InGaN2 (Cm)
functional: GGA-PBEsol
cell volume per atom: 13.3 A^3/atom

AuGaSe2 (P42/m), +2% biaxial strain in the (110) plane, other dimensions held
functional: TPSS
calculated Eg (direct): 2.892 eV

SnPtS2TeSe (C2/m), uniaxial [010] strain of +1.2%
functional: N12-SX
calculated Eg (direct): 1.220 eV

ScAl2GaN4 (Pmm2), lattice fixed to that of YAl2GaN4
functional: HSE
calculated Eg (direct): 3.770 eV

BaAuZn3 (I4mm)
functional: PET-MAD-S 1.6 (machine-learned potential)
E_f: -0.40 eV per atom

CN (Pnnm), -1% uniaxial strain along [010]
functional: optB88-vdW
E_strain: 0.961 meV atom⁻¹
axial stress under uniaxial loading (tensile positive): -4.625 GPa

NiPt (R-3m), biaxially strained by +2.25% in the (10-10) plane, cell otherwise fixed
functional: r²SCAN
magnetic moment per atom: 0.58 μ_B/atom
expt.: unstrained Ni0.5Pt0.5 (alloy, Fm-3m): saturation moment per atom 0.22 μB (average moment per atom)

Mo2PtAg (Pmm2)
functional: LDA
cell volume per atom: 15.0 A^3/atom

TiZn2Sn (P4/mmm)
functional: r2SCAN-L
E_f: -0.17 eV per atom

CdHgBe2Te4 (P3m1)
functional: GW (G0W0 from r2SCAN)
calculated Eg (direct): 1.476 eV

BaPt2Au4 (I4/mmm)
functional: HSE
DOS near EF (about ±0.2 eV): 0.316 states/eV per atom
Voigt–Reuss–Hill shear modulus: 31.83 GPa
Hill-averaged Young's modulus: 87.70 GPa
elastic constant C11: 150.9 GPa
elastic constant C12: 126.0 GPa
elastic constant C13: 80.57 GPa

Nb6TeSe (Pm-3)
functional: PET-OMAD-S (machine-learned potential)
shear sound speed (polycrystalline): 3.038 km s⁻¹
Debye temperature (elastic): 389.8 K

Ba2Li (I4/mcm)
functional: HSE
elastic constant C33: 12.64 GPa
elastic constant C44: 4.23 GPa
Voigt-Reuss-Hill Poisson ratio ν_VRH: 0.271
longitudinal wave velocity of the polycrystalline aggregate: 2.248 km s⁻¹
shear sound speed (polycrystalline): 1.261 km s⁻¹
Debye temperature (elastic): 110.8 K

Bi2RuAlO6 (R-3)
functional: TM
cell volume per atom: 11.6 A^3/atom

AlBN2 (Pm), uniaxial [100] strain of -1%
functional: RS-DDH
calculated Eg (direct): 5.194 eV

TaNbAs2 (Imm2)
functional: PET-OMAD-S (machine-learned potential)
E_f: -0.67 eV per atom

Ru2Co (C2/c)
functional: PET-OMat-S (machine-learned potential)
cell volume per atom: 12.7 A^3/atom

MgCd2Hg2Se5 (I-4m2), uniaxial [110] strain of -1.2%
functional: GGA-PBEsol
E_strain: 0.297 meV atom⁻¹
axial stress under uniaxial loading (tensile positive): -0.278 GPa

PdPt3S4 (C2/m)
functional: GGA-PBEsol
frequency of the lowest Γ-point optical mode (negative values denote imaginary frequencies): -95.71 cm^-1

Si (silicon) (Ia-3), biaxially strained by +1% in the (111) plane
functional: modified Tersoff (force field)
E_strain: 1.188 meV atom⁻¹
direction-averaged in-plane stress σip (positive for tension): 1.037 GPa

Au2SiSe3 (Imm2)
functional: r2SCAN-L
DOS near EF (about ±0.2 eV): 0.245 states/eV per atom

Mg2BeHg3Te6 (P3m1)
functional: r2SCAN+SOC
calculated Eg (direct): 0.146 eV

GaP (gallium phosphide) (I4/m), at 1 GPa
functional: GGA-PBEsol
cell volume per atom: 17.5 A^3/atom
expt.: GaP (F-43m) at ambient pressure: volume 20.24 Å³/atom (diffraction)

Ti2VGe6 (C222)
functional: HSE
DOS near EF (about ±0.2 eV): 0.298 states/eV per atom